Computed values

Compound	Symmetry	System	Method	Remark	Result	measured
Ca3Cr2Si3O12	Ia-3d	-	LDA	-	bulk modulus 171 GPa	bulk modulus 162 GPa (uvarovite, garnet, single crystal, 298 K, adiabatic)
Li2BeF4 (lithium tetrafluoroberyllate)	R-3	-	SCAN	-	formation energy -3.36 eV per atom	formation enthalpy -2272.7 kJ/mol (hexagonal, 298 K)
beta-lead difluoride	-	-	PBE0	-	formation energy -2.42 eV per atom	formation enthalpy -676.13 kJ/mol (beta)
NaBa4Sb3O12	Im-3m	-	r²SCANh	-	theoretical band gap 3.54 eV	-
Pb3(B3O7)(NO3)	Pnma	-	HSE06, corrected for spin-orbit coupling	-	theoretical least direct gap 4.32 eV	-
ZnHo2BaO5	Pnma	-	BLYP	-	electronic permittivity 4.40	-
K2Mn(SO4)2·2H2O	P-1	-	AM05	-	lattice constant a 6.595 Å; lattice constant b 7.555 Å; lattice constant c 10.773 Å; cell angle α 72.25 degrees; cell angle β 73.78 degrees; cell angle γ 68.47 degrees	-
kesterite Cu2ZnGeS4	I-4	-	vdW-DF2	-	formation energy -0.53 eV per atom	-
chalcopyrite copper indium sulfide	I-42d	-	r²SCAN0	-	theoretical least direct gap 2.24 eV	band gap 1.55 eV (bulk)
SnBa2CsS4Cl	P21/c	using the r2SCAN-rVV10 relaxed structure	mBJ	-	theoretical least direct gap 3.46 eV	-
CeTe3 (cerium tritelluride)	Cmcm	-	optB88-vdW	-	longitudinal speed of sound 3.14 km/s; transverse speed of sound 1.76 km/s; Debye temperature 173 K	-
hemimorphite (Zn4Si2O7(OH)2·H2O)	-	-	RPBE	-	theoretical least direct gap 3.40 eV	-
skutterudite Ru4EuSb12	-	-	PBE0	-	net magnetic moment 0.41 μB per atom	saturation moment per atom 0.4294 μB (1.8 K, magnetisation)
CsCl-type cesium auride	Pm-3m	structure from r2SCAN relaxation	CAM-B3LYP	-	theoretical band gap 3.39 eV	optical gap 2.5 eV (strong excitonic absorption threshold, weaker absorption at lower energies, optical absorption)
zinc-blende gallium(III) nitride	F-43m	-	r²SCAN-L	without LO-TO splitting	highest zone-center phonon frequency 532 cm⁻¹	highest zone-centre phonon 552 cm⁻¹
chalcopyrite copper indium diselenide	-	-	SCAN	-	elastic constant C33 81.3 GPa; elastic constant C44 33.9 GPa; elastic constant C66 33.4 GPa	-